With r²SCAN, we obtain for Ru6Ti5 in Immm ((100) plane strained biaxially by +1%) a lattice constant a of 4.242 Å, a lattice constant b of 6.134 Å, a lattice constant c of 12.88 Å, a density of 8.379 g/cm³, a mean distance to the nearest neighbour of 2.601 Å and a shortest distance from Ru to its first shell of neighbours of 2.572 Å.

With r2SCAN+rVV10, we obtain for ZrIn2Cl6 in P-31m (external pressure of 3 GPa) a lattice constant a of 7.264 Å, a lattice constant c of 5.328 Å, a density of 3.639 g/cm³, a mean distance to the nearest neighbour of 2.581 Å, a shortest distance from Zr to its first shell of neighbours of 2.468 Å and a longest distance from Zr to its first shell of neighbours of 2.468 Å.

Calculations on V2Ni4Ge5 in Ibam (+1% axial strain in the [100] direction) with r²SCAN yield a lattice constant a of 7.051 Å, a lattice constant b of 16.94 Å, a lattice constant c of 5.036 Å, a density of 7.725 g/cm³, a mean distance to the nearest neighbour of 2.398 Å and a shortest distance from Ge to its first shell of neighbours of 2.334 Å.

Calculations on Pb4Cu4TeSSe4 in P-1 (-1.2% biaxial strain in the (100) plane) with r²SCAN yield a lattice constant a of 6.679 Å, a lattice constant b of 7.309 Å, a lattice constant c of 8.061 Å, a density of 7.822 g/cm³, a mean distance to the nearest neighbour of 2.576 Å and a shortest distance from Te to its first shell of neighbours of 2.680 Å.

With r²SCAN, we obtain for SnZn3Cu12 in P4/mmm a lattice constant a of 3.716 Å, a lattice constant c of 14.47 Å, a density of 8.956 g/cm³, a mean distance to the nearest neighbour of 2.564 Å, a shortest distance from Zn to its first shell of neighbours of 2.551 Å and a longest distance from Zn to its first shell of neighbours of 2.628 Å.

With r²SCAN, we obtain for AgMnF6 in R-3 (remark: doubtful) a lattice constant a of 4.981 Å, a lattice constant c of 14.01 Å and a mean distance from the Mn site to its 6 nearest neighbours of 1.817 Å.

With r²SCAN, we obtain for FeV3Nb2 in R-3m ((0001) plane strained biaxially by -0.8%) a lattice constant a of 4.987 Å, a lattice constant c of 12.01 Å, a density of 7.597 g/cm³, a mean distance to the nearest neighbour of 2.601 Å, a shortest distance from V to its first shell of neighbours of 2.466 Å and a longest distance from V to its first shell of neighbours of 2.494 Å.

Calculations on AlB2-type MoB2 ((11-20) plane strained biaxially by +3%) with r²SCAN yield a lattice constant a of 3.074 Å, a lattice constant c of 3.424 Å, a density of 7.133 g/cm³, a mean distance to the nearest neighbour of 1.972 Å, a shortest distance from Mo to its first shell of neighbours of 2.435 Å and a longest distance from Mo to its first shell of neighbours of 2.484 Å. When unstrained MoB2 (hexagonal, P6/mmm) is measured, a = 3, c = 3.1 Å and the density is 7.8 g/cm³.

With r²SCAN, we obtain for Sn2ZrHf5Ge in Amm2 a lattice constant a of 3.807 Å, a lattice constant b of 13.17 Å, a lattice constant c of 7.619 Å, a density of 11.25 g/cm³, a mean distance to the nearest neighbour of 2.838 Å and a shortest distance from Zr to its first shell of neighbours of 2.690 Å.

Calculations on Zr3PtS6Se2 in P3m1 with HSE06+D3 yield a lattice constant a of 3.658 Å, a lattice constant c of 23.96 Å, a density of 4.899 g/cm³, a mean distance to the nearest neighbour of 2.533 Å, a shortest distance from Se to its first shell of neighbours of 2.474 Å and a longest distance from Se to its first shell of neighbours of 2.670 Å.

With r²SCAN, we obtain for SnCdPb2Te4 in Cccm (-0.8% axial strain in the [100] direction) a lattice constant a of 8.945 Å, a lattice constant b of 12.77 Å, a lattice constant c of 9.062 Å, a density of 7.417 g/cm³, a mean distance to the nearest neighbour of 3.139 Å and a shortest distance from Sn to its first shell of neighbours of 3.152 Å.

With r²SCAN, we obtain for Sn2AlNi3 in P4/mmm (external pressure of 2.5 GPa) a lattice constant a of 3.000 Å, a lattice constant c of 9.418 Å, a density of 8.631 g/cm³, a mean distance to the nearest neighbour of 2.606 Å and a mean distance from the Sn site to its 8 nearest neighbours of 2.714 Å.

Calculations on CsLaSn2O6 in P4/mmm (-0.5% uniaxial strain along [001]) with r²SCAN yield a lattice constant a of 4.128 Å, a lattice constant c of 8.181 Å, a density of 7.208 g/cm³, a mean distance to the nearest neighbour of 2.214 Å, a shortest distance from Sn to its first shell of neighbours of 2.042 Å and a longest distance from Sn to its first shell of neighbours of 2.088 Å.

Calculations on C3H8ClNO4 in P21/c (at 3 GPa) with HSE06+D3 yield a lattice constant a of 7.889 Å, a lattice constant b of 7.539 Å, a lattice constant c of 9.319 Å, a density of 1.922 g/cm³, a mean distance to the nearest neighbour of 1.167 Å and a shortest distance from N to its first shell of neighbours of 1.022 Å. Experiment gives C3H8ClNO4 (P21/c) a = 8.1, b = 8.269, c = 9.997 Å (single crystal, 293 K, single-crystal X-ray diffraction, on the paper's own axes).

With r²SCAN, we obtain for InN a lattice constant a of 3.548 Å, a lattice constant c of 5.722 Å, a density of 6.861 g/cm³, a mean distance to the nearest neighbour of 2.161 Å, a shortest distance from N to its first shell of neighbours of 2.161 Å and a longest distance from N to its first shell of neighbours of 2.171 Å. Measurements on it find a = 3.54, c = 5.74 Å (wurtzite) and a density of 6.81 g/cm³ (298 K).

Calculations on SnGa4Sb2Te in Fmm2 ((001) plane strained biaxially by +0.8%) with r²SCAN yield a lattice constant a of 8.796 Å, a lattice constant b of 26.33 Å, a lattice constant c of 12.31 Å, a density of 5.375 g/cm³, a mean distance to the nearest neighbour of 2.650 Å and a shortest distance from Sn to its first shell of neighbours of 2.608 Å.